* Ti₂AlB (P6₃/mmc, No. 194): PBEsol (remark: without LO-TO splitting) highest Γ-point phonon frequency 616 cm-1
* ordered MoAs₀.₅P₀.₅ (P6̄m2, No. 187): PBEsol (remark: without LO-TO splitting) highest Γ-point phonon frequency 425 cm-1
* HfSiC₂ (P3m1, No. 156): LDA (remark: without LO-TO splitting) highest Γ-point phonon frequency 792 cm-1
* ordered AlAs₀.₅P₀.₅ (R3̄m, No. 166): PBEsol (remark: without LO-TO splitting) highest Γ-point phonon frequency 326 cm-1
* CsCl-type ruthenium monosilicide: PW91 (remark: without LO-TO splitting) highest Γ-point phonon frequency 209 cm-1
* marcasite iron disulfide (Pnnm, No. 58), external pressure of 10 GPa: PBEsol (remark: without LO-TO splitting) highest Γ-point phonon frequency 517 cm-1 [measured: FeS2 (Pnnm) at ambient pressure: highest zone-centre phonon = 455 cm⁻¹ (Raman scattering)]
* ordered Sc₀.₅In₀.₅N (P4/mmm, No. 123): PET-OMAD-S (machine-learned potential) (remark: without LO-TO splitting) highest Γ-point phonon frequency 522 cm-1
* TaTiWC₃ (I4mm, No. 107): PET-OMAD-S (machine-learned potential) (remark: without LO-TO splitting) highest Γ-point phonon frequency 716 cm-1
* cubic strontium fluoride, external pressure of 15 GPa: PBEsol (remark: without LO-TO splitting) highest Γ-point phonon frequency 359 cm-1 [measured: SrF2 (fluorite, Fm-3m) at ambient pressure: highest zone-centre phonon = 383 cm⁻¹ (300 K)]
* galena (PbS) (Fm-3m), at 1 GPa: PBEsol (remark: without LO-TO splitting) highest Γ-point phonon frequency 77 cm-1 [measured: PbS (Fm-3m) at ambient pressure: highest zone-centre phonon = 65.04 cm⁻¹ (300 K, zone-centre TO phonon)]
* TiTaGe₂ (P4/mmm, No. 123): MACE-MPA-0 (machine-learned potential) (remark: without LO-TO splitting) highest Γ-point phonon frequency 242 cm-1
* TiNiSi (F4̄3m, No. 216), +1.2% uniaxial deformation along [001]: PBEsol (remark: without LO-TO splitting) highest Γ-point phonon frequency 346 cm-1
* rhombohedral aluminum fluoride, external pressure of 5 GPa: PBEsol (remark: without LO-TO splitting) highest Γ-point phonon frequency 690 cm-1
* V3Sb (Pm-3n), on the lattice of Nb3Sb: PBEsol (remark: without LO-TO splitting) highest Γ-point phonon frequency 169 cm-1
* HfTiB2 (P4/mmm): PET-OMat-S (machine-learned potential) (remark: without LO-TO splitting) highest Γ-point phonon frequency 613 cm-1
* Ni₂ZrSi₂ (I4/mmm, No. 139): PBEsol (remark: without LO-TO splitting) highest Γ-point phonon frequency 501 cm-1
* Al₃P₂As (P3m1, No. 156): PBE (remark: without LO-TO splitting) highest Γ-point phonon frequency 427 cm-1
* NiCuAl₂ (R3m, No. 160): PBEsol (remark: without LO-TO splitting) highest Γ-point phonon frequency 362 cm-1
* HfMoTi₂N₄ (I4̄m2, No. 119): r2SCAN (remark: without LO-TO splitting) highest Γ-point phonon frequency 585 cm-1
* LiAlGe (I41md): PET-OMat-S (machine-learned potential) (remark: without LO-TO splitting) highest Γ-point phonon frequency 380 cm-1
* YScGaN₃ (P3m1, No. 156): PBEsol (remark: without LO-TO splitting) highest Γ-point phonon frequency 612 cm-1
* TiIrCoAl (P4mm): PET-OMat-S (machine-learned potential) (remark: without LO-TO splitting) highest Γ-point phonon frequency 385 cm-1
* ZnO (zinc oxide) (F4̄3m, No. 216), under biaxial strain of +4.5% in the (111) plane: PBEsol (remark: without LO-TO splitting) highest Γ-point phonon frequency 360 cm-1 [measured: unstrained ZnO (P63mc): highest zone-centre phonon = 551.7 cm⁻¹ (single crystal, 10 K, inelastic neutron scattering)]
* IrAgCu₂ (P3m1, No. 156): r2SCAN (remark: without LO-TO splitting) highest Γ-point phonon frequency 240 cm-1